{"formula": "HfNbO4 (hafnium niobium oxide)", "sg": "I-4m2, #119", "xc": "MACE-MPA-0 (machine-learned potential)", "bulk modulus [GPa]": 139}
{"formula": "SrPbTi2O6 (strontium lead titanium oxide)", "sg": "P4/mmm, #123", "case": "at 3 GPa", "xc": "PET-OMAD-S (machine-learned potential)", "volume [Å³/atom]": 11.7}
{"formula": "La2RuAlO6 (lanthanum ruthenium aluminum oxide)", "sg": "P4/mmm, #123", "xc": "MACE-MPA-0 (machine-learned potential)", "remark": "without LO-TO splitting", "highest zone-center phonon frequency [cm-1]": 735}
{"formula": "Hf3VS8 (hafnium vanadium sulfide)", "sg": "P-3m1, #164", "case": "biaxially strained by +2% in the (0001) plane", "xc": "LDA+U", "largest spin moment on one atom [μB]": 1.815}
{"formula": "PrFe9As4", "sg": "I4/mcm", "xc": "DFT-PBE", "formation energy [eV/atom]": -0.19}
{"formula": "Pb5OS4", "sg": "I4/mmm", "xc": "DFT (LDA)", "formation energy [eV/atom]": -0.63}
{"formula": "SrZnAsI", "sg": "Pmm2", "xc": "PBE+D3(BJ)", "remark": "doubtful", "hole mass (harmonic mean over directions) [m_e]": 2.523}
{"formula": "Sr2HfPbO6 (strontium hafnium lead oxide)", "sg": "C2/m, #12", "xc": "DFT-PBEsol", "calculated smallest direct gap [eV]": 2.250}
{"formula": "HfGeN2", "sg": "P4/mmm, #123", "xc": "LAK", "calculated band gap [eV]": 0.00}
{"formula": "Hf2Ta5C7 (hafnium tantalum carbide)", "sg": "I4/mmm, #139", "xc": "SevenNet-0 (machine-learned potential)", "formation energy [eV/atom]": -0.76}
{"formula": "Ta-Ti-Al compound TaTi2Al6", "sg": "C222, #21", "xc": "revTPSS", "calculated band gap [eV]": 0.00}
{"formula": "hexagonal GeO2", "observed": "band gap = 6.6 eV (hexagonal, quartz type)", "xc": "GW (G₀W₀@PBEsol)", "calculated band gap [eV]": 5.71}
{"formula": "Sc2O3", "sg": "R-3c", "observed": "Sc2O3 (Ia-3): volume = 11.96 Å³/atom (diffraction)", "xc": "DFT-r2SCAN", "volume [Å³/atom]": 11.7}
{"formula": "SnGe2O6", "sg": "C2", "case": "-1% biaxial strain in the (010) plane", "xc": "DFT (LDA)", "remark": "doubtful: it relaxed to a cell whose proportions differ from the given one's by over 8%", "mean electron effective mass [m_e]": 0.33}
{"formula": "Mn6SnP4 (manganese tin phosphide)", "sg": "P-6m2, #187", "xc": "DFT-PBE", "largest spin moment on one atom [μB]": 1.870}
{"formula": "NbP (niobium phosphide)", "sg": "I4_1md, #109", "case": "biaxially strained by -2% in the (001) plane", "xc": "DFT-PBEsol", "volume [Å³/atom]": 15.2}